DFT results

Q: What does the learned potential PET-MAD, at its own relaxed structure and not DFT's give for W3Te4 (space group R-3)?
A: The MLIP-relaxed volume is 26.34 Å³/atom, the MLIP formation energy (MLIP-relaxed structures) is -0.100 eV/atom and the ML-potential decomposition energy (negative if stable, all structures relaxed with the same potential) is 9 meV/atom.

Q: What does r2SCAN give for Ta4Si3 (space group Pbcm)?
A: The ΔE_f is -0.6 eV/atom.

Task: estimate the r2SCAN+rVV10 result for SnIr2O6 (space group P-31m).
Answer: ΔE_f -1.1 eV/atom

Task: estimate the r2SCAN+rVV10 result for SmAlSF4 (space group P2_1/c).
Answer: average volume per atom 15 Å³/atom

Q: What does r2SCAN+rVV10 give for Pb3O2 (space group Pbcm)?
A: The density ρ is 10.08 g/cc and the E_compound − E_competing phases is 19 meV/atom.

Task: estimate the r2SCAN result for MgReN3 (space group Ama2).
Answer: total magnetic moment per atom 0.0 μ_B/atom

Task: estimate the a learned potential (on structures that it relaxed and DFT didn't) result for Ca4TeSe3 (space group R-3m) (ion: Se, by: vacancy, directions: 1).
Answer: activation energy for selenium migration by the vacancy mechanism along the most favourable path, from a machine-learned interatomic potential 1.70 eV

Q: What does r2SCAN give for Sc2CrN3 (space group P-3m1)?
A: The average volume per atom is 10 Å³/atom.

Q: What does r2SCAN+rVV10 give for PdScTe3 (space group P4mm)?
A: The ΔE_f is -0.7 eV/atom.

Task: estimate the r2SCAN+U result for rhombohedral LaFeO3 (space group R-3c).
Answer: ΔE_f -2.8 eV/atom
In the lab, LaFeO3 (Pnma) shows a formation enthalpy of -1374 kJ/mol (298 K).

Task: estimate the HSE06 result for SrSi2 (space group P6_3mc).
Answer: calculated E_g (direct) 0.91 eV
Experiment gives SrSi2 (P4132) a smallest direct gap of 0.04 eV (polycrystal, interband onset in infrared optical conductivity).

Task: estimate the r2SCAN result for Ag2MgI4 (space group I-42m).
Answer: density ρ 4.65 g/cc, E_compound − E_competing phases 20 meV/atom and cohesive energy 2.47 eV/atom

Task: estimate the HSE06 result for LaNdMn2As2Te2 (space group P2_1/m) (remark: 4f levels left out).
Answer: calculated energy gap 0.6 eV

Task: estimate the r2SCAN result for Ca3Hf2Ge (space group Pm).
Answer: average volume per atom 30 Å³/atom

Q: What does GW (G₀W₀@r2SCAN) give for MgO (space group Pm-3m)?
A: The calculated energy gap is 5.4 eV.
When MgO (rock-salt, Fm-3m) is measured, the band gap is 7.8 eV (approximate).

Q: What does r2SCAN give for TaSi2N4 (space group P6_3/mmc)?
A: The maximum magnetic moment on an individual atom is 0.28 Bohr magnetons, the net magnetization is 0.00 T and the lowest energy among non-FM spin configurations, referenced to FM is -46 meV per magnetic atom.

Task: estimate the r2SCAN result for LaGaWO6 (space group P2_1/c).
Answer: average volume per atom 13 Å³/atom

Q: What does r2SCAN give for the (110) Co3Ni4Pt surface (space group P4/mmm)?
A: The surface energy per unit area is 2.4 J/m^2.

Task: estimate the r2SCAN+rVV10 result for Y2FeS4 (space group Cm).
Answer: average volume per atom 21 Å³/atom

Q: What does r2SCAN give for Ba2PdMoTe4 (space group P-1)?
A: The total magnetic moment per atom is 0.0 μ_B/atom.

Task: estimate the r2SCAN result for AgAlF5 (space group C2/c).
Answer: average volume per atom 13 Å³/atom

Task: estimate the HSE06 result for BaInBi (space group P3m1).
Answer: calculated E_g (direct) 0.69 eV

Q: What does r2SCAN give for TaFeRuSi (space group F-43m)?
A: The total magnetic moment per atom is 0.0 μ_B/atom.

Task: estimate the GW (G₀W₀@r2SCAN) result for ScS2 (space group Pnma) (start: r²SCAN).
Answer: calculated energy gap 2.8 eV